| Compound | Symmetry | Theory | Remark | Formation energy per atom [eV/atom] | experiment |
|---|---|---|---|---|---|
| M'-yttrium tantalate | - | DFT (PBEsol) | - | -3.34 | formation enthalpy -2067 kJ/mol, or -3.571 eV/atom (M' monoclinic, powder, 298 K, oxide melt solution calorimetry with literature oxide enthalpies) |
| BaSrH3I | C2/m | optB88-vdW | doubtful: it includes the strain energy of another functional's geometry | -1.07 | - |
| ZrNb2MoS8 | P3m1 | DFT-LDA | doubtful | -1.22 | - |
| La2CuAgPt4Zn4 | P2/m | vdW-DF3-opt1 | - | -0.64 | - |
| tin telluride (SnTe) | Cmc2_1 | DFT-LDA | doubtful: it includes the strain energy of another functional's geometry | -0.21 | SnTe (cubic, Fm-3m): formation enthalpy -61.1 kJ/mol, or -0.317 eV/atom |
| lanthanum disulfide (LaS2) | C2/m | HSE06 hybrid DFT | doubtful: it includes the strain energy of another functional's geometry | -2.04 | LaS2 (phase not stated): formation enthalpy -656 kJ/mol (298 K) |
| Y6SbO12 | R-3 | r2SCAN meta-GGA | - | -3.39 | - |
| tetragonal WO3 | P4/ncc | DFT (PBEsol) | - | -2.20 | WO3 (P21/c): formation enthalpy -842.9 kJ/mol |
| ZrTi3Ta4Si4 | Amm2 | optB86b-vdW | doubtful: it includes the strain energy of another functional's geometry | -0.56 | - |
| ordered ZrSe0.5S0.5 | Imma | HSE06 hybrid DFT | - | -1.48 | - |
| MgSnO3 | P21/m | r2SCAN+D3(BJ) | - | -2.12 | - |
| PtCuAgSb | F-43m | DFT (PBEsol) | - | -0.02 | - |
| H2Mg2O3 | P-3m1 | HSE06+D3(BJ) | - | -2.13 | - |
| ScLiGaAl | Pmmm | DFT (PBEsol) | - | -0.40 | - |
| ordered InBr2.5Cl0.5 | P1 | r2SCAN+D4 | - | -1.26 | - |
| Na3HF2 | Immm | DFT-LDA | - | -2.01 | - |
| Mg3RhGa2 | Immm | optB86b-vdW | doubtful: it includes the strain energy of another functional's geometry | -0.34 | - |
| BaSrIn4O8 | P-31m | r2SCAN+D3(BJ)-ATM | - | -2.04 | - |
| CdHg3S3Te | R3m | DFT (PBEsol) | - | -0.26 | - |
| MgAg2SnSe3Te | Cm | HSE06 hybrid DFT | - | -0.55 | - |
| SbTe2 | C2/m | BEEF-vdW | - | -0.05 | - |
| Ir2Si | P-62m | optB86b-vdW | doubtful: it includes the strain energy of another functional's geometry | -0.29 | - |
| TaZr3C2N2 | P-6m2 | MS1 | - | -1.18 | - |
| Ga2Al3Se8 | C2/m | HSE06 hybrid DFT | - | -0.73 | - |